DFT results

| compound | symmetry | case | method | remark | result | experiment |
|---|---|---|---|---|---|---|
| ordered W0.5Mo0.5N | P3m1, #156 | - | GGA-PBE | - | lowest optical phonon at the zone centre (negative if imaginary) 93.95 cm⁻¹ | - |
| zinc-blende Sn0.5Ge0.5 | - | - | GGA-PBEsol | without LO-TO splitting | top optical phonon 226 cm⁻¹ | - |
| GaScYN3 | P3m1, #156 | under biaxial strain of -3.6% in the (0001) plane, other dimensions fixed | GW (G₀W₀@PBE) | - | computed smallest direct gap 2.308 eV | - |
| NaSb | P63/mmc | started as NiAs type | r²SCAN+D4 | - | density of states within about 0.2 eV of the Fermi level 0.480 states/eV per atom | - |
| SnO | P63mc, #186 | - | rev-vdW-DF2 | - | volume 20 Å³ per atom | SnO (P4/nmm): volume = 18.13 Å³/atom (296 K, diffraction) |
| Hg2SnCdSe4 | Pmmm, #47 | - | PET-MAD-S 1.6 (machine-learned potential) | - | volume 24 Å³ per atom | - |
| TiAs | F-43m | - | GGA-PBE | - | density of states within about 0.2 eV of the Fermi level 1.066 states/eV per atom; mean Fermi velocity 2.668 10⁵ m/s; energy relative to the P63/mmc structure 642.4 meV/atom | - |
| ordered CdS0.5Se0.5 | Pm, #6 | - | DFT-LDA | - | mean electron mass 0.07 electron masses | - |
| Pb6C5Ge | P31m | - | PBE+D3(BJ) | - | volume 20 Å³ per atom | - |
| ZrSiS | P4/nmm | - | DFT-LDA | - | volume 16 Å³ per atom | volume = 16.95 Å³/atom (diffraction) |
| hexagonal close-packed Ag | - | -1% (0001) biaxial strain | DFT-LDA | - | strain normal to the (0001) plane 0.821 % | - |
| ordered Sn0.5Si0.5O2 | Cmmm, #65 | uniaxial strain ε = +0.5% along [100] | rigid-ion Morse (force field) | - | energy relative to the unstrained cell 0.242 meV/atom; uniaxial stress, positive in tension 1.536 GPa | - |
| CuW | P4/nmm, #129 | -0.8% (100) biaxial strain | PET-MAD-S 1.6 (machine-learned potential) | - | energy relative to the unstrained cell 1.688 meV/atom; mean in-plane stress, positive in tension -2.396 GPa | - |
| KPO3 | R3m | at 2 GPa | MACE-MPA-0 (machine-learned potential) | - | elastic constant C44 6.33 GPa; Poisson's ratio (Hill average) 0.324; longitudinal speed of sound in a polycrystal 3.564 km/s; transverse speed of sound in a polycrystal 1.818 km/s; elastic Debye temperature 233.8 K | - |
| 21R-SiC | R3m | +4.5% uniaxial strain along [0001] | GGA-PBEsol | - | mean electron mass 0.53 electron masses | unstrained SiC (α, P63mc): electron mass = 0.6 m_e (averaged effective mass) |
| ZrTiO4 | I-4m2 | -3% biaxial strain in the (001) plane | GGA-PBEsol | - | volume 13 Å³ per atom | - |
| ordered W0.5Mo0.5Te2 | - | free-standing 2D crystal, in-plane ε_xx = ε_yy = +1.6% | SevenNet-l3i5 (machine-learned potential) | - | energy relative to the unstrained cell 5.670 meV/atom; mean in-plane stress, positive in tension 1.495 N/m | - |
| Au6CSi2 | P-62m, #189 | P = 4 GPa | GGA-PBEsol | - | change in volume -4.216 % | - |
| WRb4S4 | P-43m, #215 | - | PET-OMat-S (machine-learned potential) | - | energy of formation -0.8 eV per atom | - |
| ordered Ga0.5Al0.5Sb | C2/m, #12 | +1% (001) biaxial strain | GGA-PBE | doubtful | energy relative to the unstrained cell 1.662 meV/atom | - |
| alpha-quartz SiO2 | P3221 | - | GGA-PBEsol | - | shear modulus (Hill average) 39.33 GPa; Young's modulus (Hill average) 83.36 GPa; elastic constant C11 75.33 GPa; elastic constant C12 4.69 GPa; elastic constant C13 8.24 GPa | shear modulus = 44.3 GPa (295 K, Voigt-Reuss-Hill average of measured elastic constants), Young's modulus = 76 GPa (quartz, single crystal, whisker, along whisker axis), C11 = 86.6 GPa (α-quartz, single crystal, approximately constant field), C12 = 6.99 GPa (alpha quartz, single crystal), C13 = 11.91 GPa (quartz, single crystal, constant electric field) |
| AlBiO3 | R3m, #160 | - | GGA-PBE | - | mean electron mass 0.32 electron masses | - |
| Ni2SbTe2 | P63/mmc, #194 | - | DFT-LDA | - | volume 20 Å³ per atom | volume = 20.63 Å³/atom (diffraction) |
| As2Se3 | - | free-standing 2D crystal, uniaxial strain of -2.4% parallel to the shortest primitive vector | DFT-LDA | - | ionization potential 5.1 eV | - |
| Ge5Si3 | P3m1 | -2.4% uniaxial strain along [11-20], other dimensions held | GFN1-xTB (tight binding) | - | energy relative to the unstrained cell 5.913 meV/atom; uniaxial stress, positive in tension -3.395 GPa | - |
| Bi3Sn5 | R3m, #160 | - | MACE-MPA-0 (machine-learned potential) | without LO-TO splitting | top optical phonon 96 cm⁻¹ | - |
| SnSi2Ge3 | C222, #21 | - | GLLB-SC | - | hole mass (harmonic mean over directions) 0.107 m_e | - |
| Au | Im-3m, #229 | - | DFT-LDA | doubtful | density 19.56 g/cm³; mean distance to the nearest neighbour 2.790 Å; mean distance from the Au site to its 8 nearest neighbours 2.790 Å | Au (native gold, Fm-3m): density = 19.3 g/cm³ |
| AlAgTe2 | R-3m, #166 | - | r²SCAN | doubtful: it includes the strain energy of another functional's geometry | energy of formation -0.3 eV per atom | - |
| TiPbN2 | R-3m, #166 | P = 15 GPa | GGA-PBEsol | - | density of states within about 0.2 eV of the Fermi level 0.138 states/eV per atom | - |
| Ni2RuGe | Fm-3m, #225 | lattice parameters set to RuNi2Sn values | RPBE | - | computed band gap 0.0 eV | - |
| NbScO4 | Cmmm, #65 | - | GGA-PBE | - | density 4.605 g/cm³; mean distance to the nearest neighbour 2.008 Å; lattice constant a 6.708 Å; lattice constant b 6.921 Å; lattice constant c 3.136 Å; mean distance from the Sc site to its 6 nearest neighbours 2.120 Å | - |